Calculated properties

| Compound | Symmetry | Case | lab value | Functional | Remark | Highest optical phonon frequency at Γ [cm⁻¹] |
|---|---|---|---|---|---|---|
| AgZn3 | Cmmm | on the lattice of Cd3Ag | - | PET-OMat-S (machine-learned potential) | without LO-TO splitting | 71 |
| ZnPtCoTa | I-4m2 | - | - | GGA-PBEsol | without LO-TO splitting | 220 |
| B8P3As4Sb | Pm | - | - | r²SCAN | without LO-TO splitting | 800 |
| H3OBr | R3m | - | - | rVV10 | doubtful: it relaxed to a cell whose proportions differ from the given one's by over 8%; without LO-TO splitting | 2834 |
| ScAgPdIn | I-4m2 | on the lattice of ScIrPdIn | - | r²SCAN | without LO-TO splitting | 247 |
| NaCsS | P-6m2 | - | - | HSE | without LO-TO splitting | 239 |
| LiBa2 | I4/mcm | on the lattice of Ba2Zn | - | PET-MAD-S 1.6 (machine-learned potential) | without LO-TO splitting | 248 |
| NbZrGe2O8 | Immm | at 5 GPa | - | PET-OMat-S (machine-learned potential) | without LO-TO splitting | 764 |
| Li2HgSnSeTe3 | Cm | +2.4% uniaxial strain along [010] | - | PET-OMat-S (machine-learned potential) | without LO-TO splitting | 336 |
| beta-cristobalite SiO2 | I-42d | +4.5% biaxial strain in the (110) plane | unstrained SiO2 (rutile (stishovite), P42/mnm): highest zone-centre phonon = 967 cm⁻¹ (Raman scattering) | non-SCC DFTB (tight binding) | without LO-TO splitting | 1186 |
| Mo2N | R-3m | at 8 GPa | - | HISS | without LO-TO splitting | 710 |
| ordered MoSn1.5Ge0.5 | Fmm2 | - | - | GGA-PBEsol | without LO-TO splitting | 244 |
| CdO | Fm-3m | -1.6% uniaxial strain along [001] | unstrained CdO (rocksalt, Fm-3m): highest zone-centre phonon = 262 cm⁻¹ (infrared measurements) | HSE | without LO-TO splitting | 294 |
| Ti2Ba3S6 | I4/mmm | +0.5% biaxial strain in the (001) plane | - | r²SCAN | doubtful; without LO-TO splitting | 381 |
| As4S3O | P1 | -1.5% biaxial strain in the (001) plane | - | r²SCAN+D3(BJ) | without LO-TO splitting | 547 |
| SnK2H6 | Fm-3m | - | - | LDA | without LO-TO splitting | 1532 |
| Cu4HfMg | F-43m | - | - | HSE | without LO-TO splitting | 301 |
| SnTe3 | P4/mmm | - | - | GGA-PBEsol | without LO-TO splitting | 147 |
| WHf2Si6 | C222 | - | - | GGA-PBEsol | without LO-TO splitting | 402 |
| SnSiO4 | P2/c | - | - | PET-OMAD-S (machine-learned potential) | without LO-TO splitting | 823 |
| L12 Rh3Ta | - | -2.4% uniaxial strain along [001] | - | GGA-PBEsol | without LO-TO splitting | 238 |
| ScYSi | I4/mmm | - | - | r²SCAN | without LO-TO splitting | 283 |
| Pt2IrAg | Pmmm | - | - | MACE-MPA-0 (machine-learned potential) | without LO-TO splitting | 156 |
| NiCo2W | I4/mmm | - | - | HSE | without LO-TO splitting | 272 |
| Cs4HgP2 | R-3m | - | - | GAM | without LO-TO splitting | 298 |
| BiZnI | Cmcm | - | - | rVV10 | without LO-TO splitting | 175 |
| Cu4Zr6TiSc | I4mm | -1.2% biaxial strain in the (001) plane | - | SevenNet-l3i5 (machine-learned potential) | without LO-TO splitting | 209 |
| Cu2LiKBr4 | I222 | -1% uniaxial strain along [010] | - | r²SCAN | without LO-TO splitting | 303 |
| AlZnBO4 | I-4 | -0.8% biaxial strain in the (001) plane | - | r²SCAN | without LO-TO splitting | 937 |
| TaSe2H | R3m | on the lattice of TaS2H | - | LDA | without LO-TO splitting | 1518 |
| W2GaAlLu2O12 | P-3 | - | - | r²SCAN | without LO-TO splitting | 932 |
| LaLuCo2Si2 | Imma | +2.4% uniaxial strain along [100], other dimensions held | - | GGA-PBEsol | without LO-TO splitting | 374 |